Relaxed structures from a DFT study of Pd on La's site in La2O3 (Ia-3)

They can include metastable forms and reference structures, such as a clean host or a free molecule. Learned potentials proposed many of the starting structures, and made any amorphous part.

A periodic cell (La63O96Pd, charge -1), relaxed in r2SCAN:
160
Lattice="-11.3787 -11.3787 0 -11.3787 0 -11.3787 0 -11.3787 -11.3787" pbc="T T T"
O -12.836 -12.629 -21.756
O -15.885 -15.454 -21.319
O -18.529 -18.252 -21.183
La -13.852 -11.281 -19.958
La -14.528 -17.026 -19.933
La -17.045 -14.198 -19.604
La -11.382 -8.516 -19.553
O -18.503 -15.903 -18.679
O -15.581 -12.511 -18.668
O -12.511 -12.923 -18.602
O -9.895 -10.236 -18.641
O -18.22 -21.171 -18.546
O -15.893 -18.625 -18.542
O -21.135 -18.508 -18.209
O -15.462 -15.585 -18.25
O -12.942 -9.93 -18.11
La -14.215 -19.582 -17.07
La -17.052 -17.056 -17.076
La -19.909 -14.551 -17.094
La -14.191 -13.866 -17.115
La -11.358 -11.378 -17.07
La -8.518 -8.859 -17.07
O -15.455 -21.303 -15.899
O -18.632 -18.519 -15.912
O -12.964 -15.61 -15.918
O -9.781 -12.857 -15.883
O -15.508 -9.917 -15.894
O -12.524 -18.704 -15.591
O -18.21 -15.467 -15.619
O -15.877 -12.966 -15.627
O -10.203 -9.783 -15.6
O -12.543 -7.276 -15.581
O -15.591 -18.227 -15.492
O -21.282 -15.937 -15.536
O -9.921 -15.929 -15.471
O -12.827 -12.549 -15.493
O -7.144 -10.22 -15.487
La -17.055 -19.912 -14.557
La -11.378 -14.235 -14.554
La -13.862 -17.104 -14.227
La -19.57 -17.031 -14.232
La -14.535 -11.376 -14.236
La -8.868 -11.376 -14.224
La -3.146 -11.406 -14.167
La -13.91 -5.69 -14.219
La -17.028 -14.221 -13.906
La -5.706 -14.238 -13.905
La -11.367 -8.518 -13.89
La -11.413 -20.06 -13.779
O -21.201 -13.41 -13.18
O -15.571 -15.923 -12.968
O -7.182 -12.564 -12.978
O -18.426 -12.491 -12.967
O -12.829 -10.21 -12.97
O -9.914 -6.811 -12.962
O -9.923 -18.359 -12.949
O -4.546 -9.828 -12.869
O -12.57 -4.098 -12.857
O -12.507 -15.522 -12.838
O -10.237 -12.96 -12.841
O -15.881 -9.793 -12.834
O -6.855 -7.28 -12.846
O -12.777 -21.785 -12.713
O -12.967 -18.581 -12.539
O -18.588 -15.605 -12.55
O -7.286 -15.63 -12.535
O -15.429 -12.851 -12.548
O -4.155 -12.845 -12.545
O -9.792 -9.907 -12.535
O -12.949 -7.136 -12.522
La -17.066 -17.069 -11.381
La -11.382 -17.123 -11.368
La -14.209 -14.581 -11.379
La -19.884 -13.88 -11.427
La -8.552 -13.907 -11.386
La -17.025 -11.393 -11.367
La -11.376 -11.38 -11.379
La -5.73 -11.367 -11.391
La -14.205 -8.856 -11.377
La -8.55 -8.178 -11.377
La -17.066 -5.694 -11.381
La -11.373 -5.636 -11.393
La -14.195 -3.091 -11.413
La -8.562 -19.671 -11.343
La -2.873 -8.878 -11.332
O -9.805 -15.625 -10.236
O -12.962 -12.853 -10.226
O -18.6 -9.915 -10.215
O -7.327 -9.907 -10.214
O -4.167 -7.153 -10.206
O -15.464 -7.131 -10.225
O -9.788 -4.179 -10.218
O -9.979 -0.974 -10.044
O -10.187 -18.662 -9.902
O -15.903 -15.481 -9.913
O -6.876 -12.969 -9.927
O -18.211 -12.932 -9.889
O -12.52 -9.799 -9.92
O -10.252 -7.235 -9.921
O -12.84 -15.949 -9.799
O -9.925 -12.553 -9.79
O -4.331 -10.265 -9.791
O -15.57 -10.199 -9.783
O -7.185 -6.833 -9.793
O -12.832 -4.402 -9.81
O -1.553 -9.354 -9.582
La -11.344 -2.699 -8.98
La -11.389 -14.243 -8.87
La -17.043 -8.526 -8.862
La -5.732 -8.536 -8.853
La -19.607 -11.351 -8.591
La -8.845 -17.073 -8.54
La -13.886 -11.386 -8.537
La -8.22 -11.382 -8.528
La -8.894 -5.658 -8.529
La -3.184 -5.723 -8.528
La -11.376 -8.526 -8.206
La -5.699 -2.846 -8.202
O -15.611 -12.539 -7.273
O -9.926 -10.21 -7.268
O -12.834 -6.831 -7.29
O -7.165 -4.531 -7.267
O -10.211 -15.485 -7.179
O -12.552 -12.978 -7.16
O -1.475 -6.826 -7.225
O -10.231 -4.055 -7.17
O -6.878 -9.796 -7.132
O -4.543 -7.292 -7.142
O -7.251 -12.843 -6.869
O -12.975 -9.903 -6.878
O -7.299 -1.456 -6.861
O -9.795 -7.15 -6.838
O -4.126 -4.24 -6.845
La -14.237 -13.9 -5.691
La -17.066 -11.379 -5.691
La -11.395 -11.382 -5.694
La -5.69 -11.382 -5.69
La -2.847 -8.21 -5.664
La -11.379 -5.689 -5.691
La -5.707 -5.706 -5.685
La 0.001 -5.692 -5.692
La -8.54 -3.177 -5.689
La -8.563 -8.895 -5.645
O -9.815 -12.831 -4.651
O -1.621 -4.254 -4.552
O -7.296 -7.174 -4.508
O -10.246 -9.836 -4.159
O -6.864 -4.138 -4.219
O -4.532 -1.585 -4.214
O -12.859 -12.523 -4.119
O -7.177 -10.25 -4.09
O -4.254 -6.857 -4.081
La -11.374 -14.246 -3.208
La -5.711 -8.563 -3.157
La -8.907 -11.479 -2.801
La -8.229 -5.733 -2.823
O -4.224 -4.51 -1.577
O -6.874 -7.31 -1.44
O -9.921 -10.131 -1.004
Pd 0.001 -0.002 -0.001

A periodic cell (La63O96Pd, charge +1), relaxed in r2SCAN:
160
Lattice="-11.3787 -11.3787 0 -11.3787 0 -11.3787 0 -11.3787 -11.3787" pbc="T T T"
O -12.761 -12.71 -21.862
O -15.886 -15.458 -21.309
O -18.545 -18.241 -21.175
La -13.809 -11.418 -19.975
La -14.541 -17.048 -19.918
La -17.065 -14.219 -19.584
La -11.331 -8.56 -19.615
O -15.573 -12.535 -18.683
O -18.533 -15.901 -18.64
O -12.524 -12.966 -18.598
O -9.909 -10.217 -18.626
O -18.24 -21.177 -18.546
O -15.902 -18.641 -18.534
O -12.964 -9.928 -18.325
O -21.175 -18.547 -18.24
O -15.48 -15.601 -18.238
La -14.219 -19.585 -17.066
La -17.062 -17.063 -17.063
La -14.22 -13.893 -17.085
La -11.377 -11.378 -17.066
La -8.526 -8.863 -17.053
La -11.376 -5.692 -17.067
La -19.917 -14.541 -17.047
O -15.457 -21.309 -15.886
O -18.639 -18.534 -15.902
O -12.97 -15.615 -15.91
O -9.808 -12.84 -15.915
O -15.478 -9.922 -15.911
O -12.535 -18.684 -15.575
O -18.236 -15.481 -15.601
O -15.91 -12.971 -15.614
O -10.229 -9.799 -15.604
O -12.539 -7.282 -15.615
O -15.6 -18.238 -15.481
O -21.307 -15.887 -15.458
O -9.922 -15.911 -15.479
O -12.845 -12.536 -15.507
O -7.141 -10.22 -15.477
La -11.385 -14.224 -14.557
La -17.046 -19.919 -14.541
La -19.583 -17.067 -14.219
La -13.891 -17.085 -14.221
La -14.557 -11.385 -14.225
La -8.87 -11.377 -14.224
La -3.142 -11.427 -14.197
La -13.895 -5.703 -14.231
La -17.085 -14.221 -13.892
La -5.702 -14.231 -13.895
La -11.378 -8.533 -13.887
La -11.418 -19.975 -13.81
O -9.928 -18.326 -12.965
O -15.614 -15.91 -12.971
O -18.598 -12.526 -12.966
O -7.153 -12.529 -12.96
O -12.844 -10.222 -12.966
O -9.916 -6.842 -12.948
O -12.709 -21.863 -12.761
O -12.535 -15.507 -12.845
O -10.221 -12.967 -12.844
O -15.914 -9.808 -12.84
O -4.429 -9.791 -12.829
O -6.843 -7.278 -12.834
O -12.54 -4.133 -12.847
O -21.863 -12.762 -12.711
O -12.965 -18.598 -12.526
O -18.683 -15.575 -12.535
O -7.28 -15.615 -12.539
O -15.506 -12.845 -12.535
O -4.131 -12.847 -12.54
O -9.791 -9.913 -12.535
O -12.959 -7.154 -12.53
La -11.377 -17.066 -11.378
La -5.69 -17.068 -11.377
La -14.224 -14.557 -11.385
La -8.532 -13.887 -11.378
La -19.974 -13.811 -11.418
La -17.066 -11.377 -11.378
La -11.378 -11.38 -11.379
La -5.691 -11.378 -11.382
La -14.223 -8.871 -11.377
La -8.531 -8.201 -11.373
La -11.381 -5.693 -11.379
La -5.688 -5.69 -11.378
La -14.196 -3.143 -11.427
La -8.559 -19.615 -11.332
La -2.781 -8.947 -11.338
O -9.798 -15.604 -10.229
O -12.965 -12.845 -10.222
O -18.626 -9.91 -10.217
O -7.25 -9.912 -10.22
O -4.073 -7.184 -10.223
O -15.477 -7.143 -10.22
O -9.793 -4.16 -10.233
O -0.892 -9.997 -10.048
O -10.047 -0.895 -9.998
O -10.216 -18.626 -9.91
O -15.911 -15.479 -9.923
O -18.325 -12.966 -9.929
O -6.841 -12.947 -9.917
O -12.533 -9.793 -9.913
O -10.219 -7.251 -9.912
O -12.84 -15.915 -9.808
O -9.912 -12.535 -9.792
O -15.603 -10.23 -9.799
O -4.159 -10.234 -9.793
O -7.142 -6.848 -9.785
O -12.829 -4.431 -9.792
La -11.376 -14.224 -8.87
La -17.052 -8.528 -8.862
La -5.67 -8.537 -8.865
La -11.338 -2.782 -8.948
La -19.615 -11.333 -8.56
La -8.861 -17.053 -8.528
La -13.886 -11.379 -8.533
La -8.2 -11.373 -8.531
La -8.864 -5.67 -8.537
La -3.173 -5.693 -8.538
La -11.372 -8.532 -8.201
La -5.711 -2.84 -8.216
O -15.614 -12.54 -7.281
O -9.912 -10.22 -7.25
O -1.447 -6.87 -7.299
O -12.833 -6.845 -7.277
O -7.156 -4.521 -7.275
O -12.529 -12.96 -7.153
O -4.522 -7.275 -7.156
O -10.222 -4.074 -7.183
O -10.219 -15.478 -7.141
O -6.847 -9.785 -7.142
O -4.116 -4.224 -6.857
O -7.297 -1.449 -6.871
O -7.276 -12.834 -6.844
O -12.947 -9.918 -6.841
O -9.784 -7.143 -6.848
La -14.23 -13.896 -5.703
La -17.066 -11.378 -5.69
La -11.378 -11.382 -5.692
La -5.687 -11.377 -5.689
La -8.536 -8.865 -5.67
La -2.84 -8.216 -5.712
La -11.376 -5.69 -5.689
La -5.693 -5.692 -5.693
La -8.537 -3.172 -5.692
O -7.276 -7.155 -4.52
O -1.58 -4.213 -4.519
O -9.79 -12.83 -4.43
O -10.233 -9.793 -4.16
O -6.856 -4.116 -4.223
O -4.518 -1.581 -4.212
O -12.846 -12.54 -4.132
O -7.183 -10.223 -4.074
O -4.223 -6.856 -4.117
La -5.692 -8.537 -3.173
La -11.427 -14.199 -3.144
La -8.947 -11.339 -2.781
La -8.217 -5.71 -2.84
O -4.212 -4.519 -1.58
O -6.87 -7.297 -1.449
O -9.996 -10.048 -0.893
Pd 0.001 -0.001 -0.001

A periodic cell (La63O96Pd, charge +3, atomic moments summing to 1.8 μB), relaxed in r2SCAN:
160
Lattice="-11.3787 -11.3787 0 -11.3787 0 -11.3787 0 -11.3787 -11.3787" pbc="T T T"
O -12.729 -12.679 -21.916
O -15.884 -15.463 -21.313
O -18.55 -18.245 -21.183
La -14.54 -17.046 -19.914
La -13.839 -11.416 -19.931
La -17.068 -14.222 -19.59
La -11.321 -8.541 -19.604
O -15.571 -12.531 -18.683
O -18.247 -21.184 -18.557
O -18.534 -15.903 -18.638
O -12.532 -12.972 -18.615
O -9.914 -10.225 -18.64
O -15.9 -18.648 -18.532
O -12.973 -9.926 -18.343
O -21.184 -18.557 -18.245
O -15.486 -15.605 -18.239
La -14.22 -19.593 -17.068
La -17.062 -17.063 -17.061
La -14.224 -13.904 -17.08
La -11.379 -11.382 -17.063
La -19.914 -14.541 -17.048
La -8.529 -8.866 -17.046
O -15.46 -21.314 -15.889
O -18.646 -18.536 -15.898
O -12.975 -15.628 -15.906
O -9.811 -12.839 -15.92
O -15.48 -9.921 -15.913
O -12.512 -18.703 -15.556
O -18.242 -15.488 -15.594
O -15.91 -12.973 -15.616
O -10.231 -9.802 -15.611
O -12.544 -7.278 -15.62
O -15.595 -18.246 -15.484
O -21.313 -15.89 -15.455
O -9.921 -15.909 -15.492
O -12.846 -12.543 -15.515
O -7.138 -10.213 -15.48
La -11.385 -14.226 -14.553
La -17.044 -19.915 -14.538
La -19.592 -17.067 -14.22
La -13.902 -17.085 -14.214
La -14.552 -11.382 -14.227
La -8.867 -11.379 -14.222
La -3.167 -11.442 -14.221
La -13.895 -5.709 -14.235
La -17.078 -14.218 -13.903
La -5.713 -14.234 -13.893
La -11.38 -8.534 -13.891
La -11.415 -19.957 -13.825
O -9.933 -18.351 -12.981
O -15.623 -15.912 -12.973
O -18.612 -12.531 -12.977
O -7.146 -12.526 -12.955
O -12.845 -10.217 -12.969
O -9.919 -6.837 -12.947
O -12.546 -15.516 -12.844
O -10.219 -12.967 -12.847
O -15.921 -9.812 -12.84
O -4.397 -9.779 -12.825
O -6.847 -7.269 -12.839
O -12.539 -4.131 -12.848
O -12.672 -21.945 -12.717
O -21.909 -12.732 -12.686
O -12.967 -18.627 -12.531
O -18.702 -15.557 -12.51
O -7.28 -15.616 -12.546
O -15.516 -12.845 -12.541
O -4.123 -12.846 -12.535
O -9.791 -9.911 -12.54
O -12.957 -7.147 -12.529
La -11.381 -17.064 -11.377
La -14.229 -14.552 -11.382
La -8.536 -13.89 -11.378
La -19.964 -13.818 -11.436
La -17.064 -11.377 -11.385
La -11.38 -11.379 -11.38
La -5.694 -11.379 -11.376
La -14.222 -8.867 -11.381
La -8.534 -8.204 -11.377
La -11.378 -5.694 -11.381
La -5.691 -5.689 -11.38
La -14.215 -3.165 -11.44
La -8.543 -19.592 -11.321
La -2.793 -8.939 -11.323
O -4.057 -7.201 -10.251
O -9.802 -15.611 -10.229
O -12.967 -12.847 -10.22
O -18.637 -9.912 -10.222
O -7.243 -9.911 -10.22
O -15.479 -7.141 -10.215
O -9.791 -4.13 -10.23
O -0.85 -10.027 -10.074
O -10.086 -0.813 -10.043
O -10.217 -18.627 -9.911
O -15.913 -15.489 -9.919
O -18.36 -12.977 -9.935
O -6.837 -12.945 -9.921
O -12.539 -9.79 -9.912
O -10.214 -7.241 -9.913
O -12.84 -15.919 -9.812
O -9.913 -12.541 -9.791
O -15.612 -10.232 -9.804
O -4.145 -10.227 -9.782
O -7.136 -6.847 -9.786
O -12.825 -4.405 -9.778
La -11.378 -14.223 -8.867
La -17.044 -8.523 -8.866
La -5.68 -8.54 -8.856
La -11.341 -2.8 -8.935
La -8.861 -17.049 -8.525
La -13.891 -11.378 -8.538
La -8.205 -11.375 -8.534
La -19.593 -11.319 -8.537
La -8.857 -5.671 -8.547
La -3.167 -5.692 -8.539
La -11.374 -8.532 -8.206
La -5.716 -2.842 -8.221
O -15.619 -12.544 -7.28
O -1.445 -6.867 -7.305
O -12.838 -6.848 -7.268
O -7.163 -4.513 -7.275
O -9.912 -10.213 -7.244
O -4.517 -7.27 -7.166
O -10.247 -4.055 -7.203
O -10.213 -15.481 -7.14
O -12.529 -12.955 -7.147
O -6.849 -9.784 -7.144
O -9.783 -7.13 -6.854
O -4.112 -4.222 -6.862
O -7.298 -1.444 -6.87
O -7.278 -12.837 -6.848
O -12.947 -9.918 -6.84
La -14.231 -13.893 -5.713
La -11.378 -11.377 -5.697
La -5.69 -11.379 -5.69
La -8.534 -8.853 -5.677
La -2.845 -8.216 -5.712
La -11.379 -5.689 -5.691
La -5.695 -5.694 -5.698
La 0 -5.69 -5.69
La -8.538 -3.164 -5.692
La -5.69 0 -5.692
O -7.272 -7.152 -4.521
O -1.573 -4.2 -4.516
O -9.785 -12.832 -4.415
O -6.858 -4.108 -4.228
O -4.513 -1.573 -4.203
O -12.845 -12.532 -4.121
O -7.187 -10.227 -4.076
O -10.226 -9.787 -4.144
O -4.223 -6.854 -4.121
La -11.438 -14.218 -3.156
La -5.69 -8.535 -3.172
La -8.918 -11.343 -2.827
La -8.218 -5.712 -2.847
O -4.207 -4.513 -1.577
O -6.874 -7.295 -1.448
O -10.03 -10.079 -0.844
La -5.69 -5.689 -0.003
Pd -0.001 -0.001 -0.002

A periodic cell (La63O96Pd, charge -3), relaxed in r2SCAN:
160
Lattice="-11.3787 -11.3787 0 -11.3787 0 -11.3787 0 -11.3787 -11.3787" pbc="T T T"
O -15.938 -15.511 -21.289
O -13.302 -13.051 -21.313
O -18.499 -18.202 -21.136
La -14.538 -17.057 -19.906
La -13.893 -11.33 -19.948
La -17.028 -14.203 -19.578
La -11.372 -8.568 -19.628
O -18.497 -15.892 -18.64
O -15.609 -12.504 -18.608
O -9.876 -10.203 -18.607
O -18.205 -21.132 -18.509
O -15.874 -18.62 -18.486
O -12.498 -12.944 -18.463
O -21.142 -18.507 -18.218
O -15.457 -15.578 -18.217
O -12.914 -9.909 -18.128
La -11.375 -17.054 -17.062
La -19.91 -14.551 -17.072
La -14.198 -13.857 -17.065
La -11.351 -11.367 -17.072
La -5.707 -11.379 -17.079
La -8.53 -8.841 -17.065
La -14.206 -19.575 -17.024
La -17.045 -17.043 -17.048
La -17.075 -11.381 -17.047
O -15.518 -21.286 -15.941
O -18.642 -18.494 -15.898
O -12.953 -15.584 -15.895
O -9.764 -12.848 -15.88
O -15.494 -9.913 -15.901
O -12.517 -18.614 -15.596
O -18.213 -15.457 -15.593
O -15.886 -12.951 -15.589
O -10.195 -9.776 -15.579
O -12.542 -7.287 -15.602
O -15.59 -18.211 -15.454
O -21.289 -15.949 -15.529
O -9.912 -15.905 -15.479
O -7.16 -10.214 -15.481
O -12.822 -12.524 -15.449
La -17.077 -19.908 -14.551
La -11.367 -14.213 -14.544
La -13.865 -17.058 -14.198
La -19.578 -17.021 -14.209
La -14.537 -11.367 -14.218
La -8.856 -11.373 -14.22
La -3.193 -11.367 -14.233
La -13.911 -5.699 -14.231
La -11.38 -19.947 -13.862
La -17.043 -14.209 -13.873
La -5.702 -14.236 -13.909
La -11.37 -8.525 -13.895
O -13.087 -21.316 -13.267
O -21.276 -13.371 -13.111
O -7.177 -12.565 -12.975
O -18.419 -12.504 -12.992
O -12.823 -10.215 -12.955
O -9.904 -6.847 -12.978
O -9.897 -18.178 -12.916
O -15.576 -15.904 -12.942
O -4.66 -9.836 -12.856
O -12.563 -4.124 -12.87
O -12.517 -15.451 -12.826
O -10.22 -12.954 -12.828
O -15.874 -9.767 -12.847
O -6.857 -7.256 -12.842
O -4.141 -12.866 -12.557
O -12.962 -7.16 -12.556
O -12.953 -18.457 -12.491
O -18.601 -15.599 -12.522
O -7.288 -15.613 -12.536
O -15.427 -12.83 -12.527
O -9.788 -9.911 -12.53
La -11.361 -17.07 -11.361
La -14.211 -14.551 -11.364
La -19.925 -13.876 -11.358
La -8.533 -13.899 -11.373
La -17.054 -11.358 -11.373
La -11.366 -11.372 -11.37
La -5.7 -11.395 -11.385
La -14.204 -8.855 -11.374
La -2.838 -8.874 -11.419
La -8.536 -8.193 -11.378
La -17.072 -5.703 -11.378
La -11.38 -5.666 -11.398
La -5.686 -5.684 -11.371
La -14.242 -3.171 -11.371
La -8.535 -19.618 -11.328
Pd -21.325 -11.145 -11.079
O -9.78 -15.581 -10.198
O -12.948 -12.835 -10.214
O -7.317 -9.92 -10.214
O -18.475 -9.823 -10.19
O -4.148 -7.154 -10.23
O -15.455 -7.146 -10.213
O -9.811 -4.252 -10.228
O -10.19 -18.605 -9.888
O -15.9 -15.487 -9.907
O -6.868 -12.985 -9.901
O -18.145 -12.917 -9.9
O -12.513 -9.792 -9.913
O -10.23 -7.28 -9.921
O -12.843 -15.897 -9.768
O -9.916 -12.534 -9.786
O -4.317 -10.259 -9.806
O -15.542 -10.201 -9.784
O -7.17 -6.847 -9.793
O -12.848 -4.617 -9.831
O -1.479 -9.482 -9.713
O -9.872 -1.274 -9.608
La -11.375 -14.224 -8.852
La -5.702 -8.551 -8.878
La -11.448 -2.793 -8.887
La -17.018 -8.514 -8.839
La -19.575 -11.318 -8.582
La -8.84 -17.058 -8.525
La -13.885 -11.376 -8.529
La -8.208 -11.383 -8.523
La -8.893 -5.676 -8.543
La -3.174 -5.728 -8.544
La -11.379 -8.525 -8.198
La -5.695 -2.838 -8.207
O -15.603 -12.538 -7.284
O -9.927 -10.221 -7.284
O -12.836 -6.845 -7.257
O -1.465 -6.845 -7.267
O -7.166 -4.535 -7.285
O -10.212 -15.478 -7.158
O -12.551 -12.974 -7.159
O -4.54 -7.294 -7.162
O -10.238 -4.107 -7.152
O -6.862 -9.8 -7.143
O -7.261 -12.844 -6.851
O -12.979 -9.899 -6.854
O -4.116 -4.251 -6.858
O -9.797 -7.156 -6.843
O -7.274 -1.466 -6.847
La -14.237 -13.909 -5.697
La -11.398 -11.381 -5.672
La -8.556 -8.89 -5.666
La -2.837 -8.216 -5.696
La -5.702 -5.705 -5.7
La -0.002 -5.71 -5.711
La -8.542 -3.169 -5.711
O -9.824 -12.844 -4.636
O -1.622 -4.269 -4.567
O -7.289 -7.169 -4.529
O -4.57 -1.619 -4.265
O -10.244 -9.816 -4.245
O -6.859 -4.122 -4.244
O -12.873 -12.555 -4.127
O -7.168 -10.236 -4.098
O -4.247 -6.859 -4.114
La -11.377 -14.254 -3.201
La -5.71 -8.544 -3.169
La -8.883 -11.461 -2.792
La -8.214 -5.707 -2.832
O -4.265 -4.562 -1.617
O -6.84 -7.282 -1.458
O -9.673 -9.819 -1.288

A periodic cell (La63O96Pd, charge -2, atomic moments summing to 0.9 μB), relaxed in r2SCAN:
160
Lattice="-11.3787 -11.3787 0 -11.3787 0 -11.3787 0 -11.3787 -11.3787" pbc="T T T"
O -15.948 -15.52 -21.283
O -13.287 -13.055 -21.314
O -18.528 -18.223 -21.148
La -14.561 -17.081 -19.911
La -13.878 -11.335 -19.948
La -17.038 -14.209 -19.572
La -11.396 -8.533 -19.587
O -18.514 -15.895 -18.638
O -15.606 -12.511 -18.615
O -9.897 -10.217 -18.642
O -18.23 -21.176 -18.528
O -15.91 -18.658 -18.508
O -12.496 -12.952 -18.466
O -21.151 -18.497 -18.191
O -15.467 -15.598 -18.217
O -12.924 -9.896 -18.127
La -17.059 -17.064 -17.059
La -11.396 -17.055 -17.075
La -19.907 -14.546 -17.053
La -14.206 -13.866 -17.07
La -17.057 -11.367 -17.064
La -11.368 -11.372 -17.066
La -8.538 -8.86 -17.07
La -14.223 -19.588 -17.035
La -11.374 -5.676 -17.043
O -15.525 -21.301 -15.941
O -18.652 -18.522 -15.909
O -12.964 -15.587 -15.898
O -9.773 -12.851 -15.886
O -15.486 -9.904 -15.89
O -12.537 -18.616 -15.61
O -18.219 -15.482 -15.599
O -15.898 -12.952 -15.593
O -10.204 -9.78 -15.585
O -12.536 -7.263 -15.586
O -15.602 -18.224 -15.465
O -21.293 -15.888 -15.455
O -9.923 -15.912 -15.489
O -12.834 -12.528 -15.452
O -7.167 -10.228 -15.488
La -17.079 -19.926 -14.552
La -11.376 -14.219 -14.546
La -19.582 -17.066 -14.221
La -13.881 -17.061 -14.207
La -14.549 -11.374 -14.216
La -8.865 -11.382 -14.216
La -3.191 -11.369 -14.224
La -13.901 -5.684 -14.212
La -11.401 -19.931 -13.889
La -17.05 -14.223 -13.891
La -5.704 -14.235 -13.902
La -11.382 -8.538 -13.89
O -13.076 -21.319 -13.266
O -7.178 -12.564 -12.968
O -18.468 -12.547 -12.986
O -9.914 -6.866 -12.976
O -9.903 -18.182 -12.923
O -15.592 -15.907 -12.949
O -21.458 -13.024 -12.859
O -12.842 -10.222 -12.948
O -4.646 -9.84 -12.853
O -12.532 -15.454 -12.827
O -10.23 -12.96 -12.826
O -15.907 -9.785 -12.838
O -6.86 -7.275 -12.845
O -12.539 -4.114 -12.84
O -4.138 -12.87 -12.551
O -12.956 -18.459 -12.502
O -18.633 -15.62 -12.545
O -7.295 -15.613 -12.536
O -15.46 -12.837 -12.525
O -9.802 -9.921 -12.527
O -12.977 -7.167 -12.542
La -8.548 -19.578 -11.358
La -11.373 -17.067 -11.364
La -5.704 -17.077 -11.375
La -14.222 -14.554 -11.363
La -19.887 -13.938 -11.352
La -8.54 -13.899 -11.369
La -17.075 -11.377 -11.383
La -11.38 -11.38 -11.365
La -5.694 -11.396 -11.378
La -14.228 -8.867 -11.371
La -2.816 -8.887 -11.415
La -8.539 -8.21 -11.375
La -11.388 -5.698 -11.382
La -5.681 -5.71 -11.38
La -14.247 -3.173 -11.357
Pd -21.473 -11.348 -11.29
O -9.789 -15.588 -10.188
O -12.964 -12.841 -10.206
O -18.61 -9.889 -10.209
O -7.308 -9.926 -10.213
O -15.492 -7.169 -10.215
O -4.134 -7.158 -10.232
O -9.801 -4.271 -10.24
O -10.2 -18.621 -9.89
O -15.913 -15.497 -9.91
O -18.19 -12.959 -9.912
O -6.871 -12.988 -9.895
O -12.544 -9.797 -9.905
O -10.229 -7.299 -9.913
O -12.848 -15.9 -9.772
O -9.925 -12.537 -9.782
O -4.293 -10.253 -9.805
O -15.597 -10.226 -9.787
O -7.165 -6.853 -9.799
O -12.856 -4.632 -9.817
O -1.405 -9.521 -9.735
O -9.893 -1.299 -9.675
La -5.691 -8.552 -8.88
La -17.067 -8.541 -8.852
La -11.461 -2.824 -8.891
La -11.382 -14.225 -8.848
La -19.597 -11.374 -8.554
La -8.856 -17.059 -8.513
La -13.9 -11.383 -8.522
La -8.208 -11.385 -8.523
La -8.888 -5.691 -8.541
La -3.174 -5.722 -8.54
La -11.386 -8.539 -8.194
La -5.687 -2.854 -8.203
O -15.607 -12.549 -7.277
O -9.926 -10.229 -7.279
O -12.854 -6.863 -7.264
O -7.16 -4.54 -7.285
O -6.857 -9.796 -7.152
O -4.534 -7.291 -7.156
O -1.463 -6.813 -7.236
O -10.236 -4.115 -7.162
O -10.214 -15.467 -7.133
O -12.547 -12.967 -7.149
O -7.287 -1.475 -6.863
O -7.267 -12.839 -6.831
O -12.975 -9.917 -6.84
O -9.807 -7.156 -6.846
O -4.104 -4.247 -6.85
La -14.225 -13.908 -5.681
La -11.391 -11.38 -5.671
La -8.546 -8.87 -5.688
La -2.834 -8.2 -5.678
La -5.697 -5.698 -5.694
La -8.551 -3.182 -5.708
La -5.71 -0.017 -5.693
O -9.808 -12.843 -4.542
O -7.281 -7.158 -4.532
O -1.585 -4.22 -4.508
O -10.224 -9.803 -4.26
O -4.562 -1.623 -4.258
O -6.866 -4.117 -4.242
O -12.852 -12.556 -4.109
O -7.149 -10.21 -4.108
O -4.236 -6.842 -4.104
La -5.698 -8.529 -3.17
La -11.379 -14.194 -3.123
La -8.852 -11.397 -2.841
La -8.22 -5.695 -2.843
O -4.265 -4.562 -1.603
O -6.858 -7.281 -1.458
O -9.717 -9.827 -1.29
